We ran HSE06 on SnMoO4 (space group C2) and found that its theoretical minimum direct energy gap is 3.63 eV. We ran r2SCAN on Sr$_3$ScInSb$_4$ (space group #19) and found that its theoretical minimum direct energy gap is 1.37 eV. When Ag$_3$InGeO$_5$ (space group #8) is calculated with r2SCAN, the theoretical minimum direct energy gap is 0.17 eV. When LiZrON (space group Cmcm) is calculated with HSE06, the theoretical minimum direct energy gap is 3.46 eV and the theoretical band gap including spin-orbit coupling is 3.12 eV. We ran r2SCAN on hexagonal Gd$_2$O$_3$ (space group #164) and found that its theoretical minimum direct energy gap is 4.49 eV. In the lab, Gd2O3 (C2/m) shows an optical gap of 5.1 eV (roughly, at an unstated temperature, by electron energy-loss spectroscopy, on a thinned polycrystal). When ZrTa$_2$O$_6$ (space group #14) is calculated with HSE06, the theoretical minimum direct energy gap is 1.23 eV, the density ρ is 8.41 g/cm^3 and the energy relative to the most stable decomposition products is 56 meV per atom. When CrS (space group #131) is calculated with HSE06, the theoretical minimum direct energy gap is 2.85 eV. We ran r2SCAN+rVV10 on ZnGaPO (space group #3) and found that its theoretical minimum direct energy gap is 0.71 eV. We ran HSE06 on PbFe$_4$O$_7$ (space group #11) and found that its theoretical minimum direct energy gap is 3.28 eV, its density ρ is 5.76 g/cm^3 and its energy relative to the most stable decomposition products is 30 meV per atom. When PbFe4O7 (plumboferrite, P312) is measured, the density is 6.07 g/cm³. When Li$_2$NbN$_2$F (space group #164) is calculated with HSE06, the theoretical minimum direct energy gap is 2.39 eV, the density ρ is 4.34 g/cm^3 and the energy relative to the most stable decomposition products is 47 meV per atom. We ran HSE06 on ZrIrBi (space group #216) and found that its theoretical minimum direct energy gap is 0.91 eV. When Mo2Si2O7 (space group C2/m) is calculated with r2SCANh, the theoretical minimum direct energy gap is 3.33 eV, the density ρ is 4.68 g/cm^3 and the energy relative to the most stable decomposition products is 99 meV per atom.